At the GGA-PBEsol level, N incorporated on the O sublattice (NO) in rubidium gadolinium oxide RbGdO$_2$ (No. 166) (1 in 14) (remark: doubtful) shows a lattice parameter along the a axis of 3.526 Å, a unit-cell parameter c of 19.36 Å, an average of the 3 shortest interatomic distances from the doping site of 2.376 Å and a relative variation of the volume per atom of 0.479 %.

At the vdW-DF2 level, the Lu-Ir compound Lu$_5$Ir$_2$ (No. 15) shows an electronic DOS in a window of about ±0.4 eV centered on the Fermi energy of 0.859 states/eV per atom.

Measurements on KGdTe2 (R-3m) find a volume of 35.66 Å³/atom (diffraction). At the SevenNet-0+D3(BJ) (machine-learned potential) level, KGdTe2 (R-3m) shows a mean atomic volume of 35 Å³ per atom.

At the r2SCAN meta-GGA level, P substituting for O (site 1 of 2) in RuC4O4 (Ibam) (1 in 16) (remark: doubtful: it includes the strain energy of another functional's geometry) shows a substitution energy E$_{sub}$ of 5.0 eV.

According to r2SCAN meta-GGA, the Nb-V-Ru compound Nb$_4$VRu$_3$ (No. 65) has an avg. distance from Nb to its 8 NNs of 2.731 Å.

According to PET-OMat-S (machine-learned potential), a neutral As vacancy (next to 3 Ga and 1 In) in InGa3N2As2 (P3m1) (32-atom cell, from the pure elements) has a defect formation enthalpy ΔH$_f$ of -0.5 eV.

At the r2SCAN meta-GGA level, a (0001)-oriented surface of La-Pd-Al compound La$_2$Pd$_6$Al (No. 166) (17.4 Å film) shows a workfunction of 4.1 eV.

According to HSE06 hybrid DFT, the Cu-Ni-Al compound Cu$_3$NiAl$_4$ (No. 123) has an electronic DOS in a window of about ±0.4 eV centered on the Fermi energy of 0.126 states/eV per atom and a highest Γ-point phonon frequency of the simulation cell of 351.5 cm⁻¹.